Crystal	Symmetry	Theory	Remark	Result	measured
rutile SnO₂	P4₂/mnm	WC	-	calculated band gap Eg 0.28 eV	band gap 3.8 eV (rutile, powder, UV-vis-NIR diffuse reflectance)
half-Heusler RuZrTe	-	N12	doubtful	static dielectric constant 26.3	-
Sn₃Mg	I4/mmm	DFT (r2SCAN)	-	orientationally averaged unscreened plasma frequency 8.615 eV; intraband plasma energy for polarisation parallel to the basal plane 8.358 eV; Drude plasma energy ħω_p along the c axis 9.108 eV; direction-averaged ρλ 8.768 10⁻¹⁶ Ω m²; in-plane ρλ product 9.475 10⁻¹⁶ Ω m²; c-axis resistivity scaling figure of merit (ρ0λ) 7.629 10⁻¹⁶ Ω m²	-
CsN₃	R3̄m	WC	-	lowest optical phonon frequency at Γ (imaginary shown as negative) 102.0 cm^-1	-
KCl2	I4/mmm	DFT-PBEsol	-	lowest optical phonon frequency at Γ (imaginary shown as negative) 33.18 cm^-1	-
B₄P₂BiSb	P4̄m2	HISS	-	elastic stiffness constant C13 67.68 GPa; elastic stiffness constant C33 281.7 GPa; elastic stiffness constant C44 137.1 GPa; ν_VRH 0.154; longitudinal sound velocity vl (polycrystalline) 7.006 km s⁻¹; polycrystalline transverse sound velocity 4.479 km s⁻¹	-
β-As2Te3	R-3m	r2SCAN+rVV10	-	calculated minimum vertical band gap 0.281 eV	As2Te3 (monoclinic, C2/m): band gap 1.0 eV (0 K)
Mg₅SSeTe₃	R3m	r2SCAN+D3(BJ)-ATM	-	cell volume per atom 29.4 Å³/atom	-